Computed values

Calculations on TiSi3Ge4 (No. 215) with PBE yield a single-crystal elastic constant C44 of 25.20 GPa.
Calculations on ZrTiInC (P-6m2) with PET-OMat-S (machine-learned potential) yield a single-crystal elastic constant C44 of 65.20 GPa, a Poisson's ratio (Hill) of 0.224, an aggregate compressional wave velocity VP of 5.716 km/s, a S-wave velocity of the polycrystalline material of 3.409 km/s and an elastic-constant Debye temperature TD of 437.6 K.
Calculations on CrAsO4 (No. 82) with CHGNet 0.3.0 (machine-learned potential) yield a single-crystal elastic constant C44 of 8.83 GPa, a Poisson's ratio (Hill) of 0.248, an aggregate compressional wave velocity VP of 3.376 km/s, a S-wave velocity of the polycrystalline material of 1.954 km/s and an elastic-constant Debye temperature TD of 255.5 K.
Calculations on In2TeS (No. 166) with PET-OMat-S (machine-learned potential) yield a single-crystal elastic constant C44 of 13.41 GPa, a Poisson's ratio (Hill) of 0.375, an aggregate compressional wave velocity VP of 3.255 km/s, a S-wave velocity of the polycrystalline material of 1.457 km/s and an elastic-constant Debye temperature TD of 163.2 K.
Calculations on ZrSiC2 (No. 160) with PET-MAD-S 1.6 (machine-learned potential) (remark: doubtful: the cell is unstable against strain in DFT) yield a single-crystal elastic constant C44 of 29.60 GPa, a Poisson's ratio (Hill) of 0.325, an aggregate compressional wave velocity VP of 7.351 km/s, a S-wave velocity of the polycrystalline material of 3.747 km/s and an elastic-constant Debye temperature TD of 526.1 K.
With MACE-MPA-0 (machine-learned potential), we obtain for InCu3S3 (No. 148) a single-crystal elastic constant C44 of 23.06 GPa, a Poisson's ratio (Hill) of 0.311, an aggregate compressional wave velocity VP of 4.058 km/s, a S-wave velocity of the polycrystalline material of 2.125 km/s and an elastic-constant Debye temperature TD of 269.4 K.
Calculations on Ni7Au (No. 225) with PBEsol yield a single-crystal elastic constant C44 of 128.0 GPa, a maximum atom-resolved spin moment of 0.701 Bohr magnetons, a Poisson's ratio (Hill) of 0.315, an aggregate compressional wave velocity VP of 5.539 km/s, a S-wave velocity of the polycrystalline material of 2.876 km/s and an elastic-constant Debye temperature TD of 427.2 K.
Calculations on Cu2OSe (P-4m2) with MACE-MPA-0 (machine-learned potential) yield a single-crystal elastic constant C44 of 3.44 GPa.
Calculations on Sr2RuSnO6 (No. 123) with SevenNet-l3i5 (machine-learned potential) yield a single-crystal elastic constant C44 of 63.90 GPa.
Calculations on CuAu-ordered InGaSb2 with PBE (remark: doubtful) yield a single-crystal elastic constant C44 of 28.78 GPa, a Poisson's ratio (Hill) of 0.274, a hardness (Vickers, empirical estimate) of 3.238 GPa, an aggregate compressional wave velocity VP of 3.586 km/s, a S-wave velocity of the polycrystalline material of 2.002 km/s and an elastic-constant Debye temperature TD of 206.4 K.
With PBE, we obtain for Hg2SeTe (P-4m2) (on the lattice of Cd2SeTe) (remark: doubtful) a single-crystal elastic constant C44 of 12.06 GPa, a Poisson's ratio (Hill) of 0.392, an aggregate compressional wave velocity VP of 2.708 km/s, a S-wave velocity of the polycrystalline material of 1.143 km/s and an elastic-constant Debye temperature TD of 119.5 K.
Calculations on half-Heusler LiZnN with PBE yield a single-crystal elastic constant C44 of 67.17 GPa, a Poisson's ratio (Hill) of 0.204, an aggregate compressional wave velocity VP of 6.855 km/s, a S-wave velocity of the polycrystalline material of 4.178 km/s and an elastic-constant Debye temperature TD of 638.6 K.
With PET-OMAD-S (machine-learned potential), we obtain for HfTa5C6 (P-3m1) a single-crystal elastic constant C44 of 214.1 GPa.
With MACE-MPA-0 (machine-learned potential), we obtain for In2AlGaSbAs3 (No. 160) a single-crystal elastic constant C44 of 19.60 GPa.
With MACE-MPA-0 (machine-learned potential), we obtain for Ba3Ru2O7 (No. 139) a single-crystal elastic constant C44 of 47.27 GPa.
With PBEsol, we obtain for Ru (Fm-3m) a single-crystal elastic constant C44 of 271.1 GPa, a Poisson's ratio (Hill) of 0.251, an aggregate compressional wave velocity VP of 7.000 km/s, a S-wave velocity of the polycrystalline material of 4.036 km/s and an elastic-constant Debye temperature TD of 562.0 K. As measured, Ru (A3, P63/mmc) has a Debye temperature of 580 K. As measured, Ru (P63/mmc) has a longitudinal speed of sound of 6.534 km/s (298 K). As measured, Ru (hcp, P63/mmc) has a Poisson's ratio of 0.25 and a transverse speed of sound of 3740 m/s.
With PET-OMat-S (machine-learned potential), we obtain for Sn2TeS (No. 123) a single-crystal elastic constant C44 of 9.46 GPa, a Poisson's ratio (Hill) of 0.305, an aggregate compressional wave velocity VP of 3.613 km/s, a S-wave velocity of the polycrystalline material of 1.913 km/s and an elastic-constant Debye temperature TD of 206.6 K.
Calculations on rock-salt HfN (Fm-3m) with LAK yield a single-crystal elastic constant C44 of 120.8 GPa, a Poisson's ratio (Hill) of 0.259, an aggregate compressional wave velocity VP of 5.995 km/s, a S-wave velocity of the polycrystalline material of 3.419 km/s and an elastic-constant Debye temperature TD of 497.4 K. Experiment gives HfN (Fm-3m) a C44 of 150 GPa (295 K, neutron scattering), a Poisson's ratio of 0.25 (cubic) and a Debye temperature of 291 K (NaCl type, 298 K, diffraction, X-ray Debye-Waller factors).
With PET-OMAD-S (machine-learned potential), we obtain for Hf2Si4C3Ge3 (No. 156) a single-crystal elastic constant C44 of 32.22 GPa, a Poisson's ratio (Hill) of 0.371, an aggregate compressional wave velocity VP of 5.067 km/s, a S-wave velocity of the polycrystalline material of 2.292 km/s and an elastic-constant Debye temperature TD of 298.0 K.
With MACE-MPA-0 (machine-learned potential), we obtain for wurtzite AlAs a single-crystal elastic constant C44 of 29.12 GPa, a Poisson's ratio (Hill) of 0.323, a hardness (Vickers, empirical estimate) of 5.206 GPa, an aggregate compressional wave velocity VP of 6.046 km/s, a S-wave velocity of the polycrystalline material of 3.095 km/s and an elastic-constant Debye temperature TD of 360.3 K. Measurements on AlAs (F-43m) find a longitudinal speed of sound of 5.7 km/s (approximate, derived from GaAs/AlAs superlattice line frequencies with elastic model, along growth axis, Raman folded acoustic phonons) and a Debye temperature of 416 K (single crystal). Measurements on AlAs (sphalerite, F-43m) find a microindentation hardness of 5 GPa (50 g load). Measurements on AlAs (zincblende, F-43m) find a Poisson's ratio of 0.3.
With PET-OMat-S (machine-learned potential), we obtain for TaWMo2N4 (No. 156) a single-crystal elastic constant C44 of 215.8 GPa.
Calculations on CoRu (No. 129) with PET-OMat-S (machine-learned potential) yield a single-crystal elastic constant C44 of 182.7 GPa, a Poisson's ratio (Hill) of 0.237, an aggregate compressional wave velocity VP of 5.911 km/s, a S-wave velocity of the polycrystalline material of 3.470 km/s and an elastic-constant Debye temperature TD of 495.0 K.
With EAM (force field), we obtain for Zr2PtNi (P4/mmm) (remark: doubtful: it relaxed to a cell whose proportions differ from the given one's by over 8%) a single-crystal elastic constant C44 of 69.93 GPa, a Poisson's ratio (Hill) of 0.369, an aggregate compressional wave velocity VP of 4.298 km/s, a S-wave velocity of the polycrystalline material of 1.956 km/s and an elastic-constant Debye temperature TD of 251.8 K.
Calculations on InGaAlSb3 (No. 156) with PBEsol (remark: doubtful) yield a single-crystal elastic constant C44 of 22.48 GPa, a Poisson's ratio (Hill) of 0.298, a hardness (Vickers, empirical estimate) of 3.418 GPa, an aggregate compressional wave velocity VP of 3.900 km/s, a S-wave velocity of the polycrystalline material of 2.091 km/s and an elastic-constant Debye temperature TD of 221.7 K.
Calculations on TiMoN2 (No. 166) with SevenNet-l3i5 (machine-learned potential) yield a single-crystal elastic constant C44 of 104.9 GPa.
With PET-OMat-S (machine-learned potential), we obtain for Co3PdMn3 (No. 146) a single-crystal elastic constant C44 of 74.47 GPa.
With PET-MAD-S 1.6 (machine-learned potential), we obtain for Hg2SSe (No. 156) a single-crystal elastic constant C44 of 11.37 GPa.
Calculations on ReNi4 (I4/m) with MACE-MPA-0 (machine-learned potential) yield a single-crystal elastic constant C44 of 157.2 GPa, a Poisson's ratio (Hill) of 0.292, an aggregate compressional wave velocity VP of 5.928 km/s, a S-wave velocity of the polycrystalline material of 3.215 km/s and an elastic-constant Debye temperature TD of 470.6 K.
Calculations on Heusler LiAg2In with PBEsol yield a single-crystal elastic constant C44 of 45.31 GPa, a ħω_p (directional average) of 8.224 eV, a product of resistivity and electron mean free path, averaged over directions of 9.412 10⁻¹⁶ Ω m² and a Poisson's ratio (Hill) of 0.375.
Calculations on LaZn3Si2 (No. 191) with PET-MAD-S 1.6 (machine-learned potential) yield a single-crystal elastic constant C44 of 21.48 GPa.
Calculations on In3Al4P3As4 (No. 160) with PET-OMAD-S+D3(BJ) (machine-learned potential) yield a single-crystal elastic constant C44 of 28.45 GPa, a Poisson's ratio (Hill) of 0.302, a hardness (Vickers, empirical estimate) of 4.898 GPa, an aggregate compressional wave velocity VP of 5.150 km/s, a S-wave velocity of the polycrystalline material of 2.745 km/s and an elastic-constant Debye temperature TD of 319.8 K.
Calculations on InAl2As3 (No. 156) with SevenNet-l3i5 (machine-learned potential) yield a single-crystal elastic constant C44 of 24.70 GPa.